monoclinic Zr$_3$Pd$_4$Ge$_2$Si$_2$ in C2/m, neutral Zr vacancy defect (Vac$_{Zr}$) (6-fold site), 33-atom cell, μ$_i$ = μ$_i$(pure element)
functional: mBEEF
remark: doubtful: it includes the strain energy of another functional's geometry
formation energy E$_f$: 3.1 eV

tetragonal Ti$_2$Pd$_2$GaBi in I$\bar{4}$2d
functional: PET-OMat-S (machine-learned potential)
shear modulus (VRH average): 44.56 GPa
VRH Young's modulus: 117.7 GPa
elastic tensor component C$_{11}$: 157.6 GPa
elastic tensor component C$_{12}$: 88.01 GPa
elastic tensor component C$_{13}$: 85.70 GPa
elastic tensor component C$_{33}$: 153.9 GPa

Ruddlesden-Popper Ba$_2$SnO$_4$ in I4/mmm, Au-on-Sn substitution (Au$_{Sn}$), substituted fraction x = 1/5
functional: BLYP+D3(BJ)
remark: doubtful: it includes the strain energy of another functional's geometry
substitution energy E$_{sub}$: 6.0 eV

orthorhombic LaCoO$_3$(001) in Pnma, 5.4 Å thick film
functional: r2SCAN meta-GGA
VBM depth below vacuum: 4.9 eV

tetragonal Ga$_2$S$_2$Te in I4$_1$md, Pd-on-Ga substitution (Pd$_{Ga}$), substituted fraction x = 1/12
functional: DFT-LDA
total spin magnetic moment of the cell: 1 Bohr magnetons
largest on-site spin moment: 0.285 Bohr magnetons

ScFeGe in I4/mmm
functional: GGA-PBEsol
atomic volume: 16 Å3/atom

CaY2Cu6 in P6/mmm, neutral Cu interstitial, 27-atom cell
functional: r2SCAN meta-GGA
maximum host-atom displacement: 0.897 angstrom

ZrTi2Ni9 in R-3m
functional: r2SCAN meta-GGA
a: 5.124 angstrom
c lattice constant: 18.80 angstrom
mass density: 8.336 g/cm^3
mean nearest-neighbour (NN) spacing: 2.495 angstrom
shortest interatomic distance: 2.440 angstrom

Ba2Ge6Te7Se in Cm
functional: GGA-PBEsol
directionally averaged hole effective mass (harmonic mean): 0.195 m_0

tetragonal Zr$_3$AgZn$_2$ in P4/mmm, vanadium-on-Zr substitution (13-fold site), substituted fraction x = 1/12
functional: MS-PBEl
remark: doubtful
total spin magnetic moment of the cell: 0.993 Bohr magnetons

orthorhombic CrSi$_2$ in Fddd
functional: GGA-PBEsol
shear modulus (VRH average): 146.6 GPa
VRH Young's modulus: 357.0 GPa
VRH Poisson's ratio: 0.217
polycrystalline P-wave velocity: 8.861 km/s
v$_t$ (polycrystal): 5.325 km/s
θ$_D$^el: 775.1 K
lab value: CrSi2 (P6222): shear modulus 153.3 GPa (single crystal), Young's modulus 354.6 GPa, Poisson's ratio 0.16 (single crystal), Debye temperature 793 K (single crystal, from elastic constants, from the single-crystal elastic constants of Nakamura)

monoclinic MnCoPt$_6$Pd$_2$Ni$_2$ in Pm
functional: PBEsol+DMFT
largest persistent d-electron local moment in the paramagnet: 3.806 Bohr magnetons
largest instantaneous d-electron local moment: 3.931 Bohr magnetons

tetragonal HfPd$_2$Ag(110) in P4/mmm, 7.2 Å thick film
functional: HSE12s
remark: doubtful: it includes the strain energy of another functional's geometry
E$_{surf}$: 1.4 J m⁻²

tetragonal Zn$_3$GaAl$_{12}$ in P4/mmm
functional: EV93
electronic DOS in a window of about ±0.4 eV centered on the Fermi energy: 0.387 states/eV per atom

NiSbO2 in C2221
functional: r2SCAN+rVV10
electronic DOS in a window of about ±0.4 eV centered on the Fermi energy: 0.128 states/eV per atom
electron spin polarization in an energy window around E$_F$: -64.80 %
largest on-site spin moment: 1.053 Bohr magnetons

tetragonal Sc$_2$Pt$_2$In in P4/mbm, neutral In-on-Sc antisite (In$_{Sc}$), 30-atom cell, μ$_i$ = μ$_i$(pure element)
functional: r2SCAN+D3(BJ)+SOC
remark: doubtful: it includes the strain energy of another functional's geometry
formation energy E$_f$: 1.7 eV

Sc3AlSe4Te2 in C2
functional: r2SCAN meta-GGA
B$_0$: 48 GPa

monoclinic Y$_4$SiPSe$_2$ in P2/m
functional: HSE06 hybrid DFT
θ$_D$^el: 376.9 K

orthorhombic CoCuAl$_{12}$ in Cmmm
functional: PET-OMat-S (machine-learned potential)
atomic volume: 15 Å3/atom

hexagonal LaPt$_6$Ga$_4$ in P$\bar{6}$m2, neutral Pt vacancy defect (Vac$_{Pt}$) (11-fold site), 33-atom cell, μ$_i$ = μ$_i$(pure element)
functional: r2SCAN meta-GGA
formation energy E$_f$: 1.4 eV

tetragonal Fe$_2$ZnGa in P4/mmm, neutral Zn vacancy defect (Vac$_{Zn}$), 32-atom supercell
functional: GGA-PBEsol
electronic DOS in a window of about ±0.4 eV centered on the Fermi energy: 0.744 states/eV per atom
electron spin polarization in an energy window around E$_F$: -57.33 %
total spin magnetic moment of the cell: 34.36 Bohr magnetons
largest on-site spin moment: 2.215 Bohr magnetons

trigonal V$_2$CoNi$_2$Si$_4$(11$\bar{2}$0) in P3m1, 3.8 Å thick film
functional: GGA-PBEsol
E$_{vac}$ − E$_F$: 4.6 eV

tetragonal Mg$_3$Sc$_4$Al(110) in P4/mmm, 4.9 Å thick film
functional: DFT-LDA
remark: doubtful: it includes the strain energy of another functional's geometry
E$_{surf}$: 1.3 J m⁻²

monoclinic Y$_6$SiS$_5$ in C2/m
functional: HSE06 hybrid DFT
E$_f$: -2.0 eV/atom